Calculated properties

| Compound | Space group | observed | Theory | Volume [Å³ per atom] |
|---|---|---|---|---|
| CuAgAl2C2O2Cl8 | #1 | - | MACE-MPA-0+D3(BJ) (machine-learned potential) | 25.0 |
| zinc blende gallium monoarsenide | - | volume = 22.59 Å³/atom (diffraction) | GFN1-xTB (tight binding) | 24.1 |
| Ag2Cu3 | #12 | - | r2SCAN | 14.0 |
| CdMg2Se3 | #71 | - | PET-MAD-S 1.6 (machine-learned potential) | 21.4 |